First-principles data

Ti₆AgSn₂ (P6̄2m) by DFT-r2SCAN -> density 6.354 g cm⁻³, average nearest-neighbor distance ⟨d_NN⟩ 2.741 Å, cell length a 7.569 Å, c 3.332 Å, ⟨d⟩ from the Ag site to its 6 NNs 2.616 Å
Mg2ScWS5O (P1) by DFT-r2SCAN -> density 4.080 g cm⁻³, average nearest-neighbor distance ⟨d_NN⟩ 2.260 Å, cell length a 6.118 Å, lattice constant b 6.233 Å, c 6.415 Å, mean nearest-neighbour (NN) distance of oxygen for a coordination number of 4 2.335 Å
MgTaAu₂ (Pmmm) by DFT-PBEsol -> density 14.56 g cm⁻³, average nearest-neighbor distance ⟨d_NN⟩ 2.860 Å, cell length a 2.945 Å, lattice constant b 2.973 Å, ⟨d⟩ from the Au site to its 12 NNs 2.894 Å
In₂AsAlSb₄ (Pm) by DFT-r2SCAN -> density 5.132 g cm⁻³, average nearest-neighbor distance ⟨d_NN⟩ 2.704 Å, cell length a 7.559 Å, lattice constant b 4.553 Å, c 8.259 Å, lattice parameter β (conventional cell) 111.3 deg
MgCuAl₄ (C2/m) by DFT-r2SCAN -> density 3.389 g cm⁻³, average nearest-neighbor distance ⟨d_NN⟩ 2.737 Å, cell length a 4.980 Å, lattice constant b 8.396 Å, c 4.876 Å, lattice parameter β (conventional cell) 109.8 deg
SnPt₂S₂Te₃Se (Cm) by r²SCAN+D3(BJ) -> density 7.771 g cm⁻³, average nearest-neighbor distance ⟨d_NN⟩ 2.530 Å, cell length a 13.17 Å, lattice constant b 3.883 Å, c 8.813 Å, lattice parameter β (conventional cell) 101.1 deg
NaLi₂N₉ (C2/m) by DFT-PBEsol -> density 1.901 g cm⁻³, average nearest-neighbor distance ⟨d_NN⟩ 1.456 Å, cell length a 5.790 Å, lattice constant b 10.23 Å, c 5.025 Å, lattice parameter β (conventional cell) 107.0 deg
LaCuO2 (C2/m) by DFT-HSE06 -> density 5.377 g cm⁻³, average nearest-neighbor distance ⟨d_NN⟩ 1.972 Å, mean nearest-neighbour (NN) distance of lanthanum for a coordination number of 6 2.441 Å
InPd₅As (P4/mmm) by DFT-r2SCAN -> density 10.60 g cm⁻³, average nearest-neighbor distance ⟨d_NN⟩ 2.595 Å, cell length a 4.013 Å, c 7.024 Å, ⟨d⟩ from the In site to its 12 NNs 2.845 Å [experiment: a = 3.986, c = 6.981 Å (powder XRD)]
TaW₂Ti (C2/m) by DFT-r2SCAN -> density 15.08 g cm⁻³, average nearest-neighbor distance ⟨d_NN⟩ 2.761 Å, cell length a 5.570 Å, lattice constant b 9.002 Å, c 2.786 Å, lattice parameter β (conventional cell) 110.0 deg
Au₂InAlS₂Se₂ (C2) by DFT-HSE06 -> density 6.165 g cm⁻³, average nearest-neighbor distance ⟨d_NN⟩ 2.363 Å, cell length a 8.190 Å, lattice constant b 11.56 Å, c 5.861 Å, lattice parameter β (conventional cell) 132.7 deg
TiRh₇ (Fm3̄m), +3% (001) biaxial strain by DFT-r2SCAN -> density 11.20 g cm⁻³, average nearest-neighbor distance ⟨d_NN⟩ 2.697 Å, minimum first-shell distance around Rh 2.697 Å, maximum first-shell Rh–neighbour separation r_max 2.774 Å, out-of-plane strain ε_⊥ for the (001) orientation -2.765 %